Simulation summary

yttrium scandium zinc nitride (Y3Sc3Zn2N2) (space group R-3m) (m/n superlattice, m = 2, n = 2) was studied in HISS, where its calculated energy gap equals 0.00 eV.
BaMg2Sb2 (space group I4/mmm) was studied in SG4, where its volume per atom equals 29.6 Å3/atom. When BaMg2Sb2 (P-3m1) is measured, the volume is 31.92 Å³/atom (diffraction).